Calculated properties

[SevenNet-l3i5+D3(BJ) (machine-learned potential)] strontium titanium oxide (space group Amm2): atomic volume = 12.0 Å³/atom; vs measured: SrTiO3 (Pm-3m): volume = 11.85 Å³/atom (diffraction)
[DFT (PBEsol)] La-Pd-Rh compound La4Pd3Rh (space group P-1), under biaxial strain of -2% in the (001) plane: atomic volume = 23.7 Å³/atom